DFT results

Compound  Symmetry  Case  Theory  Computed Eg (direct) [eV]  experiment
MoSSe  P-3m1, trigonal  -  MS2  1.615  -
Te8Se  C2  (100) surface, 7.4 Å film  HSE06@PBE  1.303  -
chalcopyrite CdGeAs2  -  (1 1 0) face, film thickness 8.4 Å  PBE+D3(BJ)  0.815  bulk CdGeAs2 (I-42d): band gap 0.53 eV (0 K)
InS  P6_3/mmc, hexagonal  2D form, 4-layer slab  HSE06@PBE  1.805  bulk InS (orthorhombic, Pnnm): smallest direct gap 2.58 eV (single crystal, 10 K, optical absorption)
ordered Mg0.5Hg0.5Te  R3m, rhombohedral  (11-20) face, film thickness 9.2 Å  HSE06@PBE  1.970  -
AlN  -  (10-10) face, film thickness 8.1 Å  HSE06@PBE  3.809  bulk AlN (wurtzite, P63mc): band gap 6.1 eV (0 K)
α-PbO2-type TiO2  -  (0 1 0) face, film thickness 5.5 Å  PBEsol  2.802  bulk TiO2 (anatase, I41/amd): smallest direct gap 3.5 eV
ordered Ge0.5Si0.5O2  C222_1, orthorhombic  (1 1 0) face, film thickness 15.0 Å  HSE06@PBE  6.208  -